Simulation summary

crystal  symmetry  theory  remark  result  expt.
triclinic C32H16B2Co2O8  P-1  rVV10  -  V/N 11 Å3/atom  volume = 11.81 Å³/atom (93 K, diffraction)
monoclinic C2H4N4  Cc  PET-OMAD-S (machine-learned potential)  doubtful: it includes the strain energy of another functional's geometry  formation enthalpy -0.1 eV per atom  -
rhombohedral La2SbSe  R-3m  RPA@r²SCAN  -  relative energy vs. P4/mmm ordering -11.37 meV per atom  -
Ru3IrCo3  R3m  MACE-MPA-0 (machine-learned potential)  without LO-TO splitting  top zone-centre optical mode 224 cm⁻¹  -